crystal	symmetry	case	measured	theory	remark	result
ordered Mg2Si0.5Ge0.5	R-3m, no. 166	-	-	PET-OMAD-S (machine-learned potential)	-	volume 21 A^3/atom
Zn5Se3STe	Cm	+1% biaxial strain in the (001) plane	-	PBEsol	-	energy difference ΔE with respect to the unstrained lattice 1.188 meV atom⁻¹; mean in-plane stress (negative in compression) 0.831 GPa
Ti3TaCN3	P4mm, no. 99	-	-	PBEsol	-	C33 697.8 GPa; C44 165.6 GPa; VRH Poisson's ratio 0.230; longitudinal wave velocity of the polycrystalline aggregate 8.449 km/s; polycrystalline transverse sound velocity 5.006 km/s; Debye temperature from elastic constants 772.1 K
W3S8O	Cmmm, no. 65	-	-	r2SCAN+SOC	-	volume 26 A^3/atom
Y4BNS2	P2/m, no. 10	-	-	r2SCAN	-	ρ_calc 4.828 g/cm³; average nearest-neighbor distance 2.602 Å; cell parameter a 6.495 Å; b 3.701 Å; c-axis lattice parameter 6.716 Å; cell angle beta (conventional cell) 108.7 deg
Zn2Ba2AsSbF2	P4mm, no. 99	-	-	GAM	without LO-TO splitting	highest-frequency Γ mode without LO–TO splitting 239 cm-1
ZnO	I4/m, no. 87	-	ZnO (P63mc): volume 11.90 Å³/atom (293 K, diffraction)	LDA	-	volume 14 A^3/atom
MoSi2-type AlAu2	-	-0.5% isotropic strain within the (001) plane	-	PBEsol+SOC	-	DOS within ~0.2 eV of EF 0.239 states/eV per atom; average Fermi velocity 11.11 10⁵ m/s; energy difference ΔE with respect to the unstrained lattice 0.397 meV atom⁻¹; mean in-plane stress (negative in compression) -0.754 GPa